* Ba3Ni2Ga9 in Immm: DFT (r2SCAN) volume 21.9 Å³/atom
* As1 C1 Li3 Ni1 O7 in P2₁/m: r2SCAN+U volume 10.4 Å³/atom
* LiTl3Sb2S6 in C2/m: DFT (r2SCAN) volume 23.9 Å³/atom
* Ba2GaSnAs in P21/m: r2SCAN+rVV10 volume 35.4 Å³/atom
* Cl12 Fe1 Y7 in R3̄: r2SCAN+rVV10 volume 26.8 Å³/atom
* Al4 Cu1 Pt1 in P4/mmm: DFT (r2SCAN) volume 16.5 Å³/atom
* Ni4 V1 Zn1 in C2/m: DFT (r2SCAN) volume 11.2 Å³/atom
* Br6 Fr2 In1 Na1 in Fm3̄m: r2SCAN+rVV10 volume 34.2 Å³/atom
* Al4 Au1 Ba2 Ga3 in P4̄m2: DFT (r2SCAN) volume 22.7 Å³/atom
* Ag3 In2 La4 in C2/m: DFT (r2SCAN) volume 27.7 Å³/atom
* Ag2 Ba1 In1 Zn1 in Imm2: DFT (r2SCAN) volume 24.9 Å³/atom
* C6H5NO4S in P21/c: r2SCAN+rVV10 volume 10.4 Å³/atom; vs measured: volume = 10.99 Å³/atom (190 K, diffraction)
* CaC2O4N4H6 in P21/c: r2SCAN+rVV10 volume 9.4 Å³/atom; vs measured: volume = 9.76 Å³/atom (diffraction)
* Sc4Rh2PdAg in R-3m: DFT (r2SCAN) volume 17.7 Å³/atom
* KRuRhAs2 in I-4m2: DFT (r2SCAN) volume 21.7 Å³/atom
* Li4 Ni1 O6 Pd1 in C2: r2SCAN+U volume 8.4 Å³/atom